At the DFT-r2SCAN level, B27 titanium monosilicide shows an average volume per atom of 14.8 Å3/atom.
At the SevenNet-l3i5 (machine-learned potential) level, orthorhombic KRb3Cs2Br6 (Cmmm) shows an average volume per atom of 38.4 Å3/atom.
According to DFT-PBE, orthorhombic CuNiCo (Imm2) has an average volume per atom of 11.2 Å3/atom.
At the DFT-PBE level, trigonal In2NP (P3m1) shows an average volume per atom of 20.9 Å3/atom.
At the PET-MAD-S 1.6 (machine-learned potential) level, rhombohedral ordered In0.25Ga0.25Al0.5Sb (R3m) shows an average volume per atom of 30.7 Å3/atom.
As measured, InN (P63mc) has a volume of 15.39 Å³/atom (diffraction). According to DFT-PBEsol, rock-salt indium nitride (Fm-3m) has an average volume per atom of 12.5 Å3/atom.
According to PBE+D3(BJ), rock-salt barium oxide has an average volume per atom of 21.9 Å3/atom.
At the GFN1-xTB (tight binding) level, Zr2AuSe4 (Fd-3m) shows an average volume per atom of 24.2 Å3/atom.